First-principles data

| Crystal | Symmetry | System | Functional | Remark | Result | lab value |
|---|---|---|---|---|---|---|
| CdBe3SSe3 | R3m | - | GW (G0W0@PBE) | - | computed band gap 3.60 eV | - |
| YSc$_{4}$N$_{5}$ | C2/m | (010) plane strained biaxially by -3% | PET-OMAD-S (machine-learned potential) | - | energy relative to the unstrained cell 30.45 meV/atom; mean in-plane stress, positive in tension -14.37 GPa | - |
| InGaP$_{2}$ | P3m1 | uniaxial [0001] strain of +2%, laterally clamped | PBE | - | computed band gap 0.60 eV | unstrained Ga0.5In0.5P (alloy, F-43m): band gap 1.9 eV (298 K, direct, random alloy (disordered Ga/In)) |
| NbW3 | R-3m | - | PBE | doubtful: it includes the strain energy of another functional's geometry | energy of formation 0.47 eV/atom | - |
| In$_{2}$AlPAs$_{2}$ | I$\bar{4}$m2 | - | LDA | - | energy of formation -0.30 eV/atom | - |
| Cu$_{2}$ZnPbS$_{4}$ | I$\bar{4}$2m | - | WC | doubtful: it includes the strain energy of another functional's geometry | energy relative to the I-4 structure 0.72 meV/atom | - |
| cadmoselite (CdSe) | - | - | PBEsol | - | elastic constant C13 41.20 GPa; elastic constant C33 84.53 GPa; elastic constant C44 12.05 GPa; Poisson's ratio (Hill average) 0.382; longitudinal speed of sound in a polycrystal 3.632 km/s; transverse speed of sound in a polycrystal 1.589 km/s | C13 39.3 GPa (single crystal, 298 K), C33 84.51 GPa (single crystal, 298 K), C44 13.17 GPa (hexagonal), Poisson's ratio 0.37, longitudinal speed of sound 3.86 km/s (300 K), transverse speed of sound 1.54 km/s (300 K) |
| SnPb$_{2}$Se$_{2}$Te | P3m1 | - | LDA | - | volume 28.2 Å³/atom | - |
| willemite-II Si3N4 | I-43d | - | PBEsol | doubtful: it includes the strain energy of another functional's geometry | energy of formation -1.09 eV/atom | Si3N4 (P63): formation enthalpy -828 kJ/mol (powder, 298.15 K, fluorine combustion calorimetry) |
| Pb$_{2}$SbI | P3m1 | - | r2SCAN | - | volume 41.2 Å³/atom | - |
| Ba$_{2}$ZrTiO$_{6}$ | P4/mmm | - | PBE | - | volume 14.1 Å³/atom | - |
| Y2AgGa | P4/mmm | at 6 GPa | PET-OMat-S (machine-learned potential) | without LO-TO splitting | top optical phonon 168 cm-1 | - |
| Hf$_{4}$WSi$_{5}$ | R$\bar{3}$m | P = 9 GPa | PW91 | - | volume 17.5 Å³/atom | - |
| Y$_{3}$CdAlS$_{7}$ | P6$_{3}$ | (0001) plane strained biaxially by +0.75% | PET-MAD-S 1.6 (machine-learned potential) | - | volume 21.5 Å³/atom | - |
| TiTe$_{2}$ | - | 2D sheet | HSE06 | doubtful: this k-mesh is coarse for a metal | work function 4.80 eV | - |
| VTaO$_{4}$ | P$\bar{4}$m2 | - | HSE06 | - | largest spin moment on one atom 1.887 μB | - |